PBEsol run on Ti2NbN3 in C2/m, no. 12, biaxial ε_∥ = -1%, (001) plane finished: mean atomic volume = 9.6 Å3/atom
PBEsol run on B20 CoSi in P2_13, no. 198, in the CoGe lattice finished: Voigt–Reuss–Hill shear modulus = 79.10 GPa, modulus of elasticity (Hill average) = 191.1 GPa, c11 = 192.9 GPa, c12 = 67.32 GPa, c44 = 92.33 GPa, polycrystalline Poisson's ratio ν (Hill average) = 0.208 [lab value: unstrained CoSi (P213): C11 354.3 GPa (single crystal, 6.5 K, sound velocities), C12 131.3 GPa (single crystal, 300 K), C44 115.9 GPa (single crystal, 300 K)]